Simulation summary

Bi₂PdY₆ in P6̄2m, No. 189 by r²SCAN+rVV10 => shear modulus of elasticity 36.2 GPa, E 91.2 GPa, Poisson's coefficient ν 0.26, ρ 6.90 g/cc, bulk modulus of elasticity 63.1 GPa, AU 0.16
Mg2CdPuO6 in R3 by r²SCAN+U => Pu magnetic moment 2.20 μ_B
SrRaAs₆ in Cm, No. 8 by r²SCAN+rVV10 => principal component of the electric field gradient at the radium site -9.40 ×10²¹ V/m², Ra quadrupolar asymmetry parameter ηQ 0.78, principal component of the electric field gradient at the strontium site 2.20 ×10²¹ V/m², Sr quadrupolar asymmetry parameter ηQ 0.86, Sr quadrupolar coupling constant CQ (absolute value) 16.2 MHz, highest pure quadrupole resonance frequency of strontium 2.53 MHz
Y₇Sr in Fm3̄m, No. 225 by r²SCAN => shear modulus of elasticity 22.0 GPa, E 54.3 GPa, Poisson's coefficient ν 0.23, ρ 4.12 g/cc, bulk modulus of elasticity 34.1 GPa, AU 1.3
HfY₂K₂Se₆ in C2/m, No. 12 by r²SCAN+rVV10 => mean K Bader volume 22.0 Å³, mean Y Bader volume 15.0 Å³, mean Hf Bader volume 13.4 Å³, mean Se Bader volume 38.4 Å³
Al₅GaPd₆ in Immm, No. 71 by r²SCAN => volume 14.2 Å3/atom
UNiCsS₃ in Cmcm, No. 63 by r²SCAN+rVV10 => spin polarization P of the electric current 100 %
GaBa₂SiP in P2₁/m, No. 11 by r²SCAN+rVV10 => bandgap pressure coefficient αP -19.9 meV/GPa, computed ∂Eg/∂(ln V) 0.65 eV, computed aV (lowest direct gap) 1.81 eV, bulk modulus of elasticity 32.5 GPa
LaCo2Zn in R-3m by r²SCAN => lightness (L*) 80, CIE 1976 a* coordinate 1, CIELAB b* 4, chroma C* 4
CuCo₃Mg₂ in R3̄m, No. 166 by r²SCAN => ΔHf 0.02 eV/atom
Bi₂Te₃ (bismuth(III) telluride) in R3̄c, No. 167 by r²SCAN+rVV10 => valence-band hole effective mass within the ab plane 1.4 m0, hole effective mass along the c axis 0.40 m0; vs measured: Bi2Te3 (R-3m): hole mass = 0.21 m_e (300 K); Bi2Te3 (rhombohedral, quintuple-layer structure, R-3m): hole mass = 0.08 m_e (in the basal plane, cyclotron resonance)
RhMnGe in P6̄2m, No. 189 by r²SCAN (remark: metallic, and in good metals electrons carry most of the heat) => Pugh's ratio B/G 2.42, compressional wave velocity 5.36 km/s, transverse acoustic velocity 2.77 km/s, mean sound velocity vm 3.10 km/s, Debye characteristic temperature 376 K, minimum phonon thermal conductivity 1.0 W m-1 K-1